Crystal & Symmetry & Case & Theory & Remark & Result & expt. \\
\hline
vacancy-ordered double perovskite Rb$_{2}$SeBr$_{6}$ & - & - & MACE-MPA-0 (machine-learned potential) & - & isotropic aggregate V$_{P}$ 2.147 km/s; polycrystalline transverse sound velocity 1.142 km/s; Debye characteristic temperature from elastic data 115.2 K & - \\
Sn$_{3}$GeO$_{8}$ & P2/m & - & PBE+D3 & doubtful & directionally averaged hole effective mass (harmonic mean) 2.763 m_e & - \\
Hg2GeSe4 & I-4 & +0.5% biaxial strain in the (100) plane & HSE06@PBE & - & calculated energy band gap 1.16 eV & unstrained Hg2GeSe4 (I-4): band gap 1.17 eV (powder, UV-vis diffuse reflectance) \\
antifluorite sodium sulfide & Fm-3m & - & DFT (LDA) & - & bulk modulus K 33 GPa & bulk modulus 49.4 GPa (antifluorite, isothermal, literature value used as model input) \\
La$_{3}$Ag$_{3}$Si$_{2}$Ge & P-6 & biaxially strained by -1% in the (0001) plane & DFT-PBEsol & doubtful & mean density of states in a window of roughly ±0.2 eV centred on E$_{F}$ 0.205 states/eV per atom & - \\
Ti4C3N & R-3m & - & DFT-PBEsol & - & volume 9.8 A^3/atom & - \\
Cd4Pb2S3Se3 & P3m1 & - & rSCAN & doubtful: it includes the strain energy of another functional's geometry & formation energy per atom -0.64 eV/atom & - \\
In$_{2}$TeSe & - & ultrathin sheet, biaxial in-plane strain ε = +1.5% & PET-OMat-S (machine-learned potential) & - & E$_{strain}$ 3.134 meV atom⁻¹; average in-plane stress σ$_{2D}$ (+ tensile, − compressive) 0.827 N/m & - \\
Zr$_{3}$TiNb$_{2}$N$_{6}$ & Pm & +1% uniaxial strain parallel to [100] & DFT-PBE & - & lattice parameter along the a axis 5.552 Å; cell length b 3.157 Å; cell length c 7.766 Å; theoretical density 7.213 g/cc; average nearest-neighbor distance ⟨d$_{NN}$⟩ 2.201 Å; minimum first-shell distance around N 2.152 Å & - \\
rocksalt beryllium telluride & - & - & WC & - & mean density of states in a window of roughly ±0.2 eV centred on E$_{F}$ 0.294 states/eV per atom; ⟨v$_{F}$⟩ 6.752 10⁵ m/s; E − E$_{ZB}$ 451.4 meV atom⁻¹ & - \\
WMo$_{3}$SSe$_{7}$ & - & ultrathin sheet, biaxial in-plane strain ε = -1% & PBE+SOC & doubtful & ionization energy 5.25 eV & - \\
Ta$_{3}$Ti$_{2}$C$_{5}$ & C2/m & - & PW91 & - & mean density of states in a window of roughly ±0.2 eV centred on E$_{F}$ 0.311 states/eV per atom & - \\
demicheleite-(Cl) (BiSCl) & Pnma & +0.5% biaxial strain in the (001) plane & DFT (LDA) & - & electron band mass 0.38 m_e & - \\
zincblende aluminum phosphide & - & at 3 GPa & DFT-PBEsol & - & volume 19.8 A^3/atom & - \\
Al3P2As & P3m1 & - & PBE0@PBE & - & calculated energy band gap 2.70 eV & - \\
MnBi$_{2}$O$_{6}$ & P4$_{2}$/mnm & - & PBE+U & - & volume 13.7 A^3/atom & - \\
HgZnSiSe$_{2}$S$_{2}$ & P-4 & biaxially strained by +3% in the (110) plane & optB86b-vdW & - & electron band mass 0.19 m_e & - \\
SiGe & R-3m & -1% uniaxial strain parallel to [11-20] & DFT-PBEsol & - & lowest zone-centre optic mode frequency (negative when imaginary) 71.94 cm^-1 & - \\
Ca$_{2}$BiTaO$_{6}$ & I4/m & - & DFT-PBEsol & - & electron band mass 0.61 m_e & - \\
ZrCoGe$_{2}$Si$_{2}$ & C2 & - & DFT-PBEsol & - & volume 15.0 A^3/atom & - \\
Sn$_{2}$GeSi$_{5}$ & Cm & +0.8% uniaxial strain parallel to [001] & DFT-PBEsol & - & volume 23.7 A^3/atom & - \\
Na$_{2}$TaNbO$_{6}$ & R3 & biaxially strained by +2% in the (0001) plane & DFT-PBEsol & doubtful & longest Ta–neighbour distance in the first coordination sphere 2.059 Å & - \\
SnGeSi6 & R3m & at 1 GPa & PET-MAD-S 1.6 (machine-learned potential) & without LO-TO splitting & top zone-centre optical mode 485 cm^-1 & - \\
hafnium silicate & F-43m & biaxially strained by -1.5% in the (001) plane & HSE06@PBE & - & calculated energy band gap 6.35 eV & unstrained HfSiO4 (amorphous): band gap 6.0 eV \\